Simulation summary

[r2SCAN] W4MoC5 in Cm: lattice constant a = 7.596 Å, lattice constant b = 2.916 Å, lattice constant c = 9.895 Å
[r2SCAN] orthorhombic TaW in No. 67, (110) face, 7.9 Å film: work function = 4.03 eV
[PET-OMat-S (machine-learned potential)] orthorhombic Fe2CoNi in No. 47, (110) face, 8.2 Å film: surface energy = 2.11 J/m²
[rev-vdW-DF2] trigonal Mo4S3Se4Te in No. 156, neutral selenium-on-molybdenum antisite (site 3 of 4), 36-atom cell, from the pure elements: formation energy = 5.11 eV
[r2SCAN] wurtzite aluminium antimonide: volume = 29.6 Å³ per atom [experiment: AlSb (F-43m): volume = 28.86 Å³/atom (diffraction)]
[WC] monoclinic GaAl3Sb3As in No. 6: mean electron effective mass = 0.14 electron masses
[revPBE+D3(BJ)] tetragonal Hg2TeSe in No. 115: energy of mixing from HgTe and HgSe in the F-43m structure = 9.388 meV/atom
[PBEsol] rhombohedral SrCdF4 in No. 166, (11-20) face, 5.9 Å film: calculated band gap = 3.86 eV
[PBE] h-tungstia in No. 191: elastic constant C44 = 61.32 GPa
[PBE] TiRuO4 in Cmmm: lattice constant a = 6.547 Å, lattice constant b = 6.662 Å, lattice constant c = 2.968 Å
[r2SCAN] KIn2Ga2 in I4/mmm, neutral Ga-on-In antisite, 25-atom cell: mean outward shift of the defect site's first shell of neighbours = -0.118 Å, largest shift of a host atom = 0.120 Å
[PBEsol] monoclinic Hf3Zr2N5 in No. 12, oxygen on the nitrogen site (site 3 of 3), 6.67% O: density of states within about 0.4 eV of the Fermi level = 0.316 states/eV per atom
[PBEsol] hexagonal HfZr3Nb2N6 in No. 187, tin on the zirconium site (site 1 of 2), 16.7% Sn: density of states within about 0.4 eV of the Fermi level = 0.320 states/eV per atom
[r2SCAN] tetragonal Zr2N in No. 136, tin on the zirconium site, 1 in 16: lattice constant a = 5.423 Å, lattice constant c = 3.316 Å, mean distance from the doped site to its 3 nearest neighbours = 2.540 Å, change in volume per atom = 0.604 %
[RPBE] orthorhombic Sc4AlN5 in No. 71 (remark: doubtful: it includes the strain energy of another functional's geometry): formation energy = -1.75 eV per atom
[PBE+D3(BJ)] trigonal SnSSe in No. 164: volume = 24.0 Å³ per atom
[PBEsol] α-AuTi3: formation energy = -0.27 eV per atom
[LDA] TiMoTe3Se, atomically thin sheet: density of states within about 0.4 eV of the Fermi level = 0.657 states/eV per atom
[PBEsol] rhombohedral ZrGe3Si2N8 in No. 166, neutral vacant silicon site, 28-atom cell: mean outward shift of the defect site's first shell of neighbours = 0.225 Å, largest shift of a host atom = 0.270 Å
[PBEsol] Hg4Te3Se in P-43m, neutral Se vacancy, 32-atom cell: mean outward shift of the defect site's first shell of neighbours = -0.210 Å, largest shift of a host atom = 2.824 Å
[PBEsol] orthorhombic Ga5BAs6 in No. 25, neutral vacant gallium site (site 1 of 3), 24-atom cell, from the pure elements (remark: doubtful): formation energy = 2.78 eV
[PBEsol] tetragonal TiTaVC3 in No. 107: volume = 10.0 Å³ per atom
[r2SCAN] cubic Cs4SnPb3Br12 in No. 229: formation energy = -1.56 eV per atom
[PBEsol] Hf2Au, (001) thin film, about 12 Å thick: work function = 4.12 eV